## TlLi₂PO₄ (I4̄2m, no. 121)
DFT-r2SCAN results
ρ_calc: 5.204 g/cc
average distance from each atom to its closest neighbor: 1.837 Å
unit cell dimension a: 5.260 Å
unit cell dimension c: 7.225 Å
average nearest-neighbor distance at the 4-coordinate P site: 1.552 Å

## ordered Mg₀.₅Hg₀.₅S (Pmmn, no. 59)
DFT-r2SCAN results
ρ_calc: 6.122 g/cc
average distance from each atom to its closest neighbor: 2.621 Å
unit cell dimension a: 3.837 Å
unit-cell edge length b: 5.264 Å
unit cell dimension c: 7.762 Å
average nearest-neighbor distance at the 6-coordinate Hg site: 2.763 Å

## IrB (Cmcm, no. 63)
DFT-PBEsol results
ρ_calc: 15.18 g/cc
average distance from each atom to its closest neighbor: 2.096 Å
unit cell dimension a: 4.031 Å
unit-cell edge length b: 5.760 Å
unit cell dimension c: 3.826 Å
shortest Ir nearest-neighbor distance: 2.096 Å

## ZnRbAs (P4/nmm, no. 129)
DFT-HSE06 results
ρ_calc: 4.674 g/cc
average distance from each atom to its closest neighbor: 2.885 Å
unit cell dimension a: 4.385 Å
unit cell dimension c: 8.342 Å
average nearest-neighbor distance at the 9-coordinate Rb site: 3.561 Å

## W₃TaSe₇Te (P3m1, no. 156)
r²SCAN+D3(BJ) results
ρ_calc: 9.125 g/cc
average distance from each atom to its closest neighbor: 2.561 Å
unit cell dimension a: 3.364 Å
unit cell dimension c: 26.23 Å
average nearest-neighbor distance at the 6-coordinate Ta site: 2.572 Å

## Pt₂Nb₂Sr (I4/mmm, no. 139)
DFT-r2SCAN results
ρ_calc: 10.14 g/cc
average distance from each atom to its closest neighbor: 2.803 Å
unit cell dimension a: 4.307 Å
average nearest-neighbor distance at the 5-coordinate Pt site: 2.676 Å

## A15 Zr3Au (Pm-3n)
DFT-r2SCAN results
ρ_calc: 9.353 g/cc
average distance from each atom to its closest neighbor: 2.835 Å
unit cell dimension a: 5.508 Å
average nearest-neighbor distance at the 14-coordinate Zr site: 3.201 Å
measured: a = 5.486 Å (diffraction)

## ZrIn2Zn (I4/mmm)
DFT-r2SCAN results
ρ_calc: 7.774 g/cc
average distance from each atom to its closest neighbor: 2.945 Å
unit cell dimension a: 4.165 Å
unit cell dimension c: 9.514 Å
average nearest-neighbor distance at the 12-coordinate Zn site: 3.089 Å

## Sc₂Se₃ (R3̄c, no. 167)
DFT-r2SCAN results
ρ_calc: 4.455 g/cc
average distance from each atom to its closest neighbor: 2.684 Å
unit cell dimension a: 6.752 Å
unit cell dimension c: 18.51 Å
average nearest-neighbor distance at the 4-coordinate Se site: 2.711 Å
measured: Sc2Se3 (Sc2S3 type, orthorhombic, Fddd): density = 4.55 g/cm³ (298 K)

## Sn2Hg2ZnS5 (R3m)
DFT-r2SCAN results
ρ_calc: 5.177 g/cc
average distance from each atom to its closest neighbor: 2.525 Å
unit cell dimension a: 4.037 Å
unit cell dimension c: 58.91 Å
average nearest-neighbor distance at the 4-coordinate Sn site: 2.871 Å

## Ag₂Se (Cmcm, no. 63)
DFT-r2SCAN results
ρ_calc: 7.122 g/cc
average distance from each atom to its closest neighbor: 2.556 Å
unit cell dimension a: 4.700 Å
unit-cell edge length b: 7.778 Å
average nearest-neighbor distance at the 5-coordinate Se site: 2.603 Å
measured: Ag2Se (P212121): density = 8 g/cm³

## ScInGa2N4 (C2/m)
DFT-r2SCAN results
ρ_calc: 6.902 g/cc
average distance from each atom to its closest neighbor: 2.160 Å
unit cell dimension a: 10.31 Å
unit-cell edge length b: 3.134 Å
unit cell dimension c: 5.372 Å
conventional-cell β: 100.0 degrees

## W3V (Fm-3m)
DFT-r2SCAN results
ρ_calc: 16.43 g/cc
average distance from each atom to its closest neighbor: 2.704 Å
unit cell dimension a: 6.244 Å
average nearest-neighbor distance at the 8-coordinate V site: 2.704 Å

## H₂InBr₅ (P1, no. 1)
r²SCAN+D3(BJ) results
ρ_calc: 3.754 g/cc
average distance from each atom to its closest neighbor: 1.920 Å
unit cell dimension a: 5.430 Å
unit-cell edge length b: 6.902 Å
unit cell dimension c: 7.089 Å
Br-site bond distance averaged over the first neighbor shell: 2.042 Å

## Sb3GaN2As2 (Amm2)
DFT-r2SCAN results
ρ_calc: 6.354 g/cc
average distance from each atom to its closest neighbor: 2.272 Å
unit cell dimension a: 3.591 Å
unit-cell edge length b: 9.916 Å
unit cell dimension c: 8.996 Å
average nearest-neighbor distance at the 2-coordinate Sb site: 2.393 Å

## NiVCaSb₂ (F222, no. 22)
DFT-r2SCAN results
ρ_calc: 5.936 g/cc
average distance from each atom to its closest neighbor: 2.750 Å
average distance d_avg from Ca to the 20 nearest atoms: 3.690 Å

## Mg₃Sr₃Ca₅Ba (Cmm2, no. 35)
DFT-r2SCAN results
ρ_calc: 2.210 g/cc
average distance from each atom to its closest neighbor: 3.603 Å
unit cell dimension a: 5.813 Å
unit-cell edge length b: 17.44 Å
unit cell dimension c: 9.985 Å
average distance d_avg from Ba to the 13 nearest atoms: 4.016 Å

## CdO (Fm-3m), -2.25% biaxial strain in the (110) plane
DFT-r2SCAN results
ρ_calc: 8.357 g/cc
average distance from each atom to its closest neighbor: 2.300 Å
smallest first-neighbour distance of oxygen: 2.300 Å
longest O bond length in the first coordination shell: 2.356 Å
strain perpendicular to the (110) plane: 2.489 %
measured: unstrained CdO (Fm-3m): density = 8.15 g/cm³ (293 K, crystalline)

## BiNiRbF₆ (P3, no. 143)
DFT-HSE06 results
ρ_calc: 4.639 g/cc
average distance from each atom to its closest neighbor: 2.132 Å
unit cell dimension a: 5.748 Å
unit cell dimension c: 5.844 Å
average nearest-neighbor distance at the 6-coordinate Bi site: 2.266 Å

## AlZn₂NaSe₃S (Cm, no. 8)
DFT-r2SCAN results
ρ_calc: 3.961 g/cc
average distance from each atom to its closest neighbor: 2.383 Å
unit cell dimension a: 8.433 Å
unit-cell edge length b: 8.291 Å
unit cell dimension c: 6.776 Å
conventional-cell β: 127.3 degrees

## FeV₃Ti₂ (R3̄m, no. 166)
DFT-r2SCAN results
ρ_calc: 6.010 g/cc
average distance from each atom to its closest neighbor: 2.538 Å
unit cell dimension a: 5.033 Å
unit cell dimension c: 11.50 Å
average nearest-neighbor distance at the 6-coordinate Fe site: 2.405 Å

## InAlPSb (Pm)
DFT-HSE06 results
ρ_calc: 4.502 g/cc
average distance from each atom to its closest neighbor: 2.516 Å
unit cell dimension a: 6.022 Å
unit-cell edge length b: 4.245 Å
unit cell dimension c: 8.500 Å
conventional-cell β: 90.06 degrees

## Ga₂AgLiSe₄ (I4̄2m, no. 121)
DFT-r2SCAN results
ρ_calc: 4.949 g/cc
average distance from each atom to its closest neighbor: 2.468 Å
unit cell dimension a: 5.557 Å
unit cell dimension c: 12.39 Å
average nearest-neighbor distance at the 4-coordinate Se site: 2.504 Å

## Zr₄CN₃ (Pm3̄m, no. 221)
DFT-r2SCAN results
ρ_calc: 7.069 g/cc
average distance from each atom to its closest neighbor: 2.308 Å
unit cell dimension a: 4.617 Å
average nearest-neighbor distance at the 6-coordinate C site: 2.308 Å

## Pd3Zn (Pm-3m)
DFT-r2SCAN results
ρ_calc: 11.01 g/cc
average distance from each atom to its closest neighbor: 2.738 Å
unit cell dimension a: 3.872 Å
average nearest-neighbor distance at the 12-coordinate Zn site: 2.738 Å

## In₅AlAs₆ (P3̄1m, no. 162)
DFT-r2SCAN results
ρ_calc: 6.472 g/cc
average distance from each atom to its closest neighbor: 2.768 Å
unit cell dimension a: 6.828 Å
unit cell dimension c: 6.677 Å
average distance d_avg from Al to the 6 nearest atoms: 2.713 Å
average distance d_avg from In to the 6 nearest atoms: 2.846 Å

## WHfSe₂Te₂ (P3m1, no. 156)
r²SCAN+rVV10 results
ρ_calc: 8.484 g/cc
average distance from each atom to its closest neighbor: 2.674 Å
unit cell dimension a: 3.587 Å
unit cell dimension c: 13.62 Å
average nearest-neighbor distance at the 6-coordinate Hf site: 2.748 Å

## MgCa₂BaO (P4/mmm, no. 123)
DFT-PBEsol results
ρ_calc: 3.202 g/cc
average distance from each atom to its closest neighbor: 2.710 Å
unit cell dimension a: 4.854 Å
unit cell dimension c: 5.675 Å
average nearest-neighbor distance at the 2-coordinate Ca site: 2.427 Å

## AlCuMg (I4mm, no. 107)
DFT-r2SCAN results
ρ_calc: 4.063 g/cc
average distance from each atom to its closest neighbor: 2.594 Å
unit cell dimension a: 2.979 Å
unit cell dimension c: 10.58 Å
average nearest-neighbor distance at the 12-coordinate Cu site: 2.747 Å

## Zn₅CdSe₂Te₄ (P3m1, no. 156)
DFT-r2SCAN results
ρ_calc: 5.543 g/cc
average distance from each atom to its closest neighbor: 2.568 Å
unit cell dimension a: 4.266 Å
unit cell dimension c: 21.05 Å
average nearest-neighbor distance at the 4-coordinate Cd site: 2.689 Å

## V4C2SSe (P-6m2)
DFT-r2SCAN results
ρ_calc: 6.003 g/cc
average distance from each atom to its closest neighbor: 2.177 Å
unit cell dimension a: 3.158 Å
unit cell dimension c: 10.85 Å
average nearest-neighbor distance at the 3-coordinate V site: 2.066 Å

## Zn₂ZrAl (P4/mmm, no. 123)
DFT-r2SCAN results
ρ_calc: 6.248 g/cc
average distance from each atom to its closest neighbor: 2.726 Å
unit cell dimension a: 3.111 Å
unit cell dimension c: 6.836 Å
average nearest-neighbor distance at the 12-coordinate Al site: 2.811 Å